DFT results

[r2SCAN] Pd2PuSi2 in I4/mmm, #139, (112) surface plane: vacuum work function = 4.08 eV
[r²SCAN+rVV10] USbSe4 in P21/m, #11: sliding energy barrier = 10.56 meV Å⁻², sliding energy barrier (higher value if there are two interlayer gaps) = 10.56 meV Å⁻²
[r2SCAN] Tl2PdSr in Cmcm, #63, (112) surface plane: γ_surf = 0.60 J/m²
[r2SCAN] La2Cu2Ag in Cmmm: density = 7.32 g/cm³, signed distance to the hull of all other phases (positive above) = 3 meV/atom, cohesion energy = 3.92 eV/atom, total density of states (TDOS) at EF = 0.66 per eV per atom
[r2SCAN] Pt7Sb in Fm-3m, #225: net magnetization = 0.00 μB/atom
[HSE06] In36PdTe17Se18 in P3m1, #156: calculated electronic band gap = 0.85 eV
[r²SCAN+rVV10] Rb2SrBr4 in Pbam: compression modulus = 17 GPa
[r²SCAN+rVV10] In6IrO12 in R-3, (0001) surface: semilocal electron affinity χ = E_vac − EC = 5.78 eV, ionization energy (IE) calculated with a semilocal XC functional = 6.62 eV
[r²SCAN+rVV10] ReTi2 in P-3m1, #164: compression modulus = 195 GPa
[r2SCAN] rubidium tantalate in R3m, #160: atomic volume = 13.2 Å3/atom [observed: RbTaO3 (C2/m): volume = 16.53 Å³/atom (diffraction)]
[r2SCAN] Ga3ScS6 in R-3, #148: compression modulus = 72 GPa
[r2SCAN] HfSrAs2 in R-3m, #166, (11-20) surface plane: r2SCAN molecular adsorption energy of CO2 = -1.26 eV
[r²SCAN+rVV10] Bi4Sb3S in Pm, #6, (001) surface plane: γ_surf = 0.33 J/m²
[r2SCAN] In3GaN4 in Cm: net magnetization = 0.00 μB/atom
[r2SCAN] M-type holmium tantalate: εs = 18.7
[r2SCAN] SnCu2 in P63/mmc, #194: density = 8.70 g/cm³, signed distance to the hull of all other phases (positive above) = 217 meV/atom, cohesion energy = 3.47 eV/atom, total density of states (TDOS) at EF = 0.28 per eV per atom
[r2SCAN] Zn7Cd8MoSi16P32 in I-4, #82: atomic volume = 20.1 Å3/atom
[HSE06, as a correction to r²SCAN+rVV10] Cd2Cs2S3 in C2/m, #12, (001) surface plane: IP (HSE06, most stable facet) = 3.58 eV, depth of the HSE06 conduction band minimum below the vacuum level = 1.03 eV
[r²SCAN+rVV10] Sc3ZnO in Pm-3m: E_form = -1.54 eV/atom
[r2SCAN] Cu2HgGeTeS3 in Cm, (001) surface (remark: may be polar): γ_surf = 0.64 J/m²
[HSE06] Mg7CdZn56O64 in Cm: calculated SOC-corrected band gap = 2.73 eV
[r2SCAN] MoW6Ta3 in P4/mmm, #123: net magnetization = 0.00 μB/atom
[r2SCAN] Zn2CdMgTe4 in I-42m, #121: net magnetization = 0.00 μB/atom
[r2SCAN] SnTi8Si7 in P-1, #2: net magnetization = 0.00 μB/atom